{"compound": "monoclinic SrCa2In2As4", "space_group": "C2/m", "method": "DFT-PBEsol", "volume [Å³ per atom]": 28}
{"compound": "orthorhombic LaRuIrAsP", "space_group": "C2221", "method": "MACE-MPA-0 (machine-learned potential)", "remark": "doubtful: it relaxed to a cell whose proportions differ from the given one's by over 8%", "volume [Å³ per atom]": 18}
{"compound": "CuGeAsS", "space_group": "R3m", "method": "DFT-r2SCAN", "volume [Å³ per atom]": 20}
{"compound": "orthorhombic LaSeO", "space_group": "Cmce", "method": "SevenNet-l3i5 (machine-learned potential)", "volume [Å³ per atom]": 21}
{"compound": "tetragonal TiAu2", "space_group": "I4/mmm", "method": "DFT-PBEsol", "volume [Å³ per atom]": 16, "experiment": "volume = 16.74 Å³/atom (diffraction)"}
{"compound": "tetragonal NiAu3", "space_group": "P4/mmm", "method": "EAM (force field)", "volume [Å³ per atom]": 16}
{"compound": "rhombohedral USOCl2", "space_group": "R3m", "method": "rVV10", "volume [Å³ per atom]": 24}
{"compound": "tetragonal Rb2ZrBrCl5", "space_group": "I4mm", "method": "DFT-HSE06", "volume [Å³ per atom]": 32}
{"compound": "monoclinic MgTl2SiTe2Se2", "space_group": "C2", "method": "DFT-HSE06", "volume [Å³ per atom]": 30}
{"compound": "cubic AuSnBi", "space_group": "F-43m", "method": "r2SCAN+SOC", "volume [Å³ per atom]": 27}
{"compound": "trigonal RaCa2Sb2", "space_group": "P-3m1", "method": "N12", "volume [Å³ per atom]": 39}
{"compound": "monoclinic K3Sb2", "space_group": "C2/c", "method": "r2SCAN+rVV10", "volume [Å³ per atom]": 38}